When Na₂Ge₂Se₅ (#63) (uniaxial [010] strain of -2.4%) is calculated with PBEsol, the volume is 26.9 Å³ per atom. Experimentally, unstrained Na2Ge2Se5 (Cmcm) has a volume of 27.66 Å³/atom (diffraction).

We ran PBEsol on TiNbSi₂ (#65) and found that its volume is 14.9 Å³ per atom.